Simulation summary

CaCu2O3 (Pmmn) | DFT-r2SCAN | formation energy: -1.57 eV atom⁻¹
Zn2HfO4 (C2/m) | DFT-HSE06 | calculated bandgap energy: 4.56 eV
TaHSe (R-3m, rhombohedral) | rev-vdW-DF2 | crystallographic density Dx: 9.92 g/cm^3 | ΔE vs. competing phases: 88 meV atom⁻¹ | DOS at EF: 0.41 per eV per atom
KCuZnTe2 (1 0 2) (I-4m2, tetragonal) | DFT-r2SCAN | surface energy σ: 0.23 J m-2
Na4MgSi2Se6 (C2, monoclinic) | DFT-HSE06 | calculated Eg^dir: 3.77 eV | calculated band gap with SOC: 3.70 eV [measured: band gap 2.85 eV (UV-vis-NIR diffuse reflectance), band gap 2.85 eV (monoclinic)]
LaCuS2 (P21/c), (11-1) surface | DFT-r2SCAN | surface energy σ: 0.47 J m-2
Cs2SmF5 (Pnma) | GW (G0W0@r²SCAN) (remark: 4f levels left out) | calculated bandgap energy: 10.47 eV
FeAlSi2 (Cmcm), dilute Sn solute | DFT-r2SCAN | solution energy of Sn: 1.61 eV | Sn dissolution enthalpy under solute-saturated conditions: 1.61 eV | change in supercell volume due to one Sn atom: 7.7 Å³
Ag4SnSe5 (P-1, triclinic) | r²SCAN+rVV10 | cell volume per atom: 24.1 A^3/atom
Mo3Fe3C (Fd-3m, cubic) | DFT-r2SCAN | elastic shear modulus: 114 GPa | Young modulus: 294 GPa
RbHgSbSe3 (P21/c, monoclinic) | r²SCAN+rVV10 | formation energy: -0.63 eV atom⁻¹
Hf3C2O (2 0 -3) (C2/m, monoclinic) | r²SCAN+rVV10 | surface energy σ: 2.28 J m-2
BaBiO(BO3) (Pnma, orthorhombic), silicon-for-boron substitution | the study of a defect in HSE06 (with r²SCAN+rVV10's lattice and size correction) | HSE06 depth of the defect's deepest level from the nearer band edge: 2.08 eV | silicon donor binding energy below the conduction band edge with the HSE06 hybrid functional: 2.08 eV
Sr3AlAs3 (Cmce, orthorhombic) | r²SCAN+rVV10 | formation energy: -1.28 eV atom⁻¹
Sr3Ga2As4 (C2/c, monoclinic) | r²SCAN+rVV10 | cell volume per atom: 26.7 A^3/atom
FeV16Si7O56 (P-1, triclinic) | DFT-r2SCAN | cell volume per atom: 13.4 A^3/atom
Fe13Co3 (1 0 0) (Pm-3m, cubic) | DFT-r2SCAN | surface energy σ: 2.65 J m-2
Sr2Pt4Si2As (1 1 2) (I-4m2, tetragonal) | DFT-r2SCAN | surface energy σ: 0.90 J m-2
black dioptase (CuSiO3) (R-3), (10-11) surface | DFT-r2SCAN (remark: on (10−11), C next to Cu, H to Cu and O) | dissociation barrier of adsorbed CH4 (r2SCAN): 0.90 eV | r²SCAN barrier height Eb for dissociative chemisorption of gaseous CH4: 0.628 eV | CH4 dissociation TS energy (r2SCAN): 0.63 eV
Ru16AgSi15 (1 0 0) (Fm-3m, cubic) | DFT-r2SCAN | surface energy σ: 2.15 J m-2
Hf3Cu4 (I4/mmm, tetragonal) | DFT-r2SCAN | bulk modulus B: 140 GPa
Cu16Cd7NiSn8S32 (Fmm2, orthorhombic) | r²SCANh | formation energy: -0.56 eV atom⁻¹
CaCu5-type LaNi5 (30-31) (P6/mmm, hexagonal) | DFT-r2SCAN | E_vac − EF: 3.73 eV [measured: LaNi5 (phase not stated): work function 3.47 eV (1200 to 1450 K, thermionic, at maximum emission current, thermionic emission)]
Rb2LiPO4 (0 1 0) (Cmc21, orthorhombic) | r²SCAN+rVV10 | surface energy σ: 0.31 J m-2
Mn2VGe (Fm-3m), (110) surface | DFT-r2SCAN (remark: on (110), with the saddle 0.26 eV below the gas) | r²SCAN barrier height Eb for dissociative chemisorption of gaseous NH3: 0.00 eV
LaMg2Bi2 (P-3m1, trigonal) | r²SCAN+rVV10 | net spin moment: 0.00 μB/atom
ZnCN2 (I-42d, tetragonal) | DFT-r2SCAN | formation energy: -0.15 eV atom⁻¹
ZnMoN2 (P63mc, hexagonal), interstitial magnesium | DFT-r2SCAN (remark: with the framework broken) | E_bind (single Mg interstitial): -3.44 eV
Ba6ThO8 (Fm-3m, cubic) | DFT-r2SCAN | crystallographic density Dx: 5.93 g/cm^3 | ΔE vs. competing phases: 32 meV atom⁻¹ | E_coh: 5.75 eV atom⁻¹
Zr3SnO8 (P2) | DFT-HSE06 | calculated Eg^dir: 5.35 eV
Sr16RhV7O32 (P4/mmm, tetragonal) | a learned potential, harmonic, on a structure that the potential relaxed and DFT didn't | wavenumber of the lowest-lying q = 0 optical phonon computed with an ML potential (negative for an unstable mode): -276 cm⁻¹ | highest zone-centre mode wavenumber from an ML force field neglecting LO/TO splitting: 822 cm⁻¹ | minimum phonon frequency over cell-doubling q-points with a machine-learned interatomic potential (negative values denote imaginary frequencies): -307 cm⁻¹ | largest imaginary phonon frequency from a machine-learning potential (given as negative, 0 if none): -307 cm⁻¹ | highest phonon frequency from a machine-learned interatomic potential: 835 cm⁻¹
AgCu2PSe4 (1 0 1) (I-42m, tetragonal) | r²SCAN+rVV10 | surface energy σ: 0.46 J m-2